Computed values

With r2SCAN+SOC, we obtain for a (100) slab of Ta$_{5}$Mo intermetallic (space group C2/m, #12) (film 9.8 angstroms in thickness) a calculated band gap of 0.0 eV.
With B3LYP, we obtain for SnLi$_{4}$SiS$_{6}$ (space group P1, #1) a calculated band gap of 3.9 eV.
With HSEsol, we obtain for a (101) slab of YCoSb$_{2}$ (yttrium cobalt antimonide) (space group P4/nmm, #129) (film 7.8 angstroms in thickness) a calculated band gap of 0.0 eV.
With HSE06 hybrid DFT, we obtain for a (110) slab of Y$_{4}$ScS$_{4}$ (yttrium scandium sulfide) (space group I4/m, #87) (film 11.9 angstroms in thickness) a calculated band gap of 0.0 eV.
With HSE06 hybrid DFT, we obtain for a (101) slab of BaCaPb intermetallic (space group P4/nmm, #129) (film 17.8 angstroms in thickness) (remark: doubtful: the gap is so narrow that the bands may be crossed or inverted) a calculated band gap of 0.1 eV.
Calculations on a (11$\bar{2}$0) slab of HfTe (hafnium telluride) (space group P$\bar{6}$m2, #187) (film 7.4 angstroms in thickness) with HSE06 hybrid DFT (remark: doubtful: the gap is so narrow that the bands may be crossed or inverted) yield a calculated band gap of 0.1 eV.
With DFT (PBEsol), we obtain for a (100) slab of ScAu$_{3}$ intermetallic (space group Pmmn, #59) (film 7.2 angstroms in thickness) a calculated band gap of 0.0 eV.
Calculations on Pb$_{5}$SSe$_{2}$Te$_{2}$ (space group Imm2, #44) with DFT (PBEsol) yield a calculated band gap of 0.2 eV.
Calculations on Ta$_{4}$VGe$_{3}$ (tantalum vanadium germanide) (space group I4/mcm, #140) with HISS yield a calculated band gap of 0.0 eV.
With HSE06 hybrid DFT, we obtain for the ZnHgSSe(110) surface (space group P222$_{1}$, #17) (film 12.2 angstroms in thickness) a calculated band gap of 1.9 eV.
Calculations on an ultrathin sheet of MgMn$_{2}$O$_{8}$ (magnesium manganese oxide) (space group P$\bar{3}$m1, #164) (thickness 1 layer) with HSEsol yield a calculated band gap of 3.1 eV.
With HSEsol, we obtain for Sc$_{3}$BiC (scandium bismuth carbide) (space group R$\bar{3}$m, #166) a calculated band gap of 0.0 eV.
With DFT-LDA, we obtain for a sheet of WReSe4 (space group Pmmn) (3 layers) a calculated band gap of 0.0 eV.
Calculations on Cd$_{3}$Se$_{2}$Te (space group I$\bar{4}$m2, #119) with r2SCAN meta-GGA yield a calculated band gap of 0.9 eV.
With DFT (PBEsol), we obtain for SrCsSbBr$_{6}$ (space group P312, #149) a calculated band gap of 3.1 eV.
Calculations on a (10$\bar{1}$0)-oriented film of Y$_{2}$RhGa$_{3}$ intermetallic (thickness: approx. 14 Å, indexing: ordered cell) with mBEEF yield a calculated band gap of 0.0 eV.
With DFT (PBEsol), we obtain for the Sc$_{5}$GeSe$_{5}$(100) surface (space group C2/m, #12) (film 5.7 angstroms in thickness) a calculated band gap of 0.0 eV.
With WC, we obtain for NbRhAl2 (space group Cmmm) a calculated band gap of 0.0 eV.
Calculations on the (10-11) surface of Au (space group Fm-3m) (12.1 Å film) with DFT (PBEsol) yield a calculated band gap of 0.0 eV. When bulk Au (Fm-3m) is measured, the band gap is 0 eV (a metal, no gap).
With DFT (PBEsol), we obtain for the (10-10) surface of MnPtF6 (space group R-3) (6.0 Å film) (remark: not the ground state) a calculated band gap of 0.0 eV.
Calculations on a two-dimensional crystal of WMo₂ReS₈ (space group Cm) (1 layer) with optB88-vdW yield a calculated band gap of 0.0 eV.
Calculations on a (100)-oriented film of Rb$_{2}$AuCuTe$_{2}$ (rubidium gold copper telluride) (thickness: approx. 8 Å, indexing: ordered cell) with HSE06 hybrid DFT yield a calculated band gap of 2.2 eV.
With HSE06 hybrid DFT, we obtain for a (100) slab of ZrInTe (zirconium indium telluride) (space group I4/mmm, #139) (film 6.0 angstroms in thickness) a calculated band gap of 0.0 eV.
Calculations on a (11$\bar{2}$0) slab of MgCdS$_{2}$ (magnesium cadmium sulfide) (space group R3m, #160) (film 8.1 angstroms in thickness) with HISS yield a calculated band gap of 3.8 eV.
With HSE06 hybrid DFT, we obtain for a (101) film of HfPt2 (about 13 Å thick ({301} on the underlying tetragonal axes)) a calculated band gap of 0.0 eV.
With r2SCAN+SOC, we obtain for a (100) slab of BaAgSn intermetallic (space group P4/nmm, #129) (film 7.3 angstroms in thickness) a calculated band gap of 0.0 eV.
Calculations on BaCuS2 (space group P4/mmm) with WC yield a calculated band gap of 0.0 eV.
With HSE06 hybrid DFT, we obtain for the (110) surface of TiIrCuAl (space group F-43m) (10.7 Å film) a calculated band gap of 0.0 eV.
Calculations on a (001) slab of YNiAl$_{3}$ intermetallic (space group Pnma, #62) (film 15.8 angstroms in thickness) with HSE06 hybrid DFT yield a calculated band gap of 0.0 eV.
With HSE06 hybrid DFT, we obtain for the (001) surface of Pb2SnS3 (space group Immm) (6.2 Å film) a calculated band gap of 0.0 eV.
With r2SCAN meta-GGA, we obtain for a (110)-oriented film of Hf$_{5}$RuRh$_{4}$ intermetallic (slab thickness of about 9 Å) a calculated band gap of 0.0 eV.
With r2SCAN meta-GGA, we obtain for a (010) slab of CsLiCdO$_{2}$ (cesium lithium cadmium oxide) (space group P$\bar{1}$, #2) (film 22.5 angstroms in thickness) a calculated band gap of 1.8 eV.